compound; space group; case; functional; Debye temperature from elastic constants [K]; measured
In2AgLiSe4; I-4; -; PBEsol; 182.3; -
AlHg2LiSe4; I-4; -; PBEsol; 181.8; -
ZnRu2W; P4/mmm; -; r2SCAN; 373.1; -
AlTaNb2; P4/mmm; -; r2SCAN; 348.3; -
PbRb2Sb2; Ibam; -; HSE06; 101.5; -
In3RbI4; Cmmm; -; PBEsol; 111.2; -
SnSc2Sb; Cmcm; -; r2SCAN; 295.1; -
HgZn3S4; R3m; -; PBEsol; 279.1; -
TlAg2; Cmcm; -; HSE06; 149.9; -
C3Si3N8; P-6; -; r2SCAN; 1188; -
Al3Ga4Sb3As4; Imm2; -; SevenNet-0 (machine-learned potential); 234.0; -
CrTaTi; Imma; -; HSE06; 345.3; -
Ga3Zr2; Cmcm; -; PBEsol; 388.0; -
LaRhH6; R-3m; -; PBEsol; 455.3; -
C54 Al2Ru; -; -; HISS; 626.8; Debye temperature 520 K (orthorhombic TiSi2 type, ceramic, from elastic constants, ultrasonic pulse echo)
InAl2P2As; Imm2; -; PET-OMAD-S (machine-learned potential); 354.9; -
AgLuSe2; P-421m; -; PBEsol; 229.8; -
WLaO4; Cmmm; -; r2SCAN; 365.6; -
Al; R-3m; -; r2SCAN; 466.2; Al (fcc, Fm-3m): Debye temperature 428 K
NbLuN2; P63/mmc; -; r2SCAN; 609.2; -
PtCu2; P-3m1; -; PBEsol; 337.6; -
GaRu2Fe; Fm-3m; at p = 6 GPa; PBEsol; 477.3; -
Mo3C2; Cmcm; on the lattice of Fe3C2; PBEsol; 817.1; -
PbSiGe2; Pmm2; -; PBEsol; 248.7; -